{"formula": "Fe2Ti3O9", "sg": "C2/c", "xc": "HSE06", "theoretical E_g^dir [eV]": 3.62}
{"formula": "BP", "sg": "P63mc", "measured": "BP (F-43m): smallest direct gap = 4.25 eV (film, photo- and electroreflectance); BP (cubic, F-43m): density = 2.97 g/cm³", "xc": "HSE06", "theoretical E_g^dir [eV]": 3.79, "D_calc [g/cm3]": 3.00}